Computed values

* InGa3P3Sb (P3m1): DFT (LDA) c44 32.86 GPa, isotropic Poisson ratio (VRH) 0.271, Vickers hardness predicted by an empirical model 5.819 GPa, longitudinal sound velocity v_l (polycrystalline) 5.021 km/s, transverse acoustic velocity v_T in polycrystalline form 2.813 km/s, Debye temperature from elastic wave velocities 328.0 K
* Co2PbGe2 (P-3m1): DFT-r2SCAN density of states within about 0.2 eV of the Fermi energy 0.637 states/eV per atom
* rocksalt strontium oxide (Fm-3m), biaxially strained by +2.4% in the (110) plane, cell otherwise fixed: HSE12s calculated lowest direct bandgap 5.116 eV; vs experiment: SrO (Fm-3m): smallest direct gap = 5.79 eV (at X, at an unstated temperature, by optical measurements, on a single crystal)
* RbTlO2 (R3m): WC calculated lowest direct bandgap 0.973 eV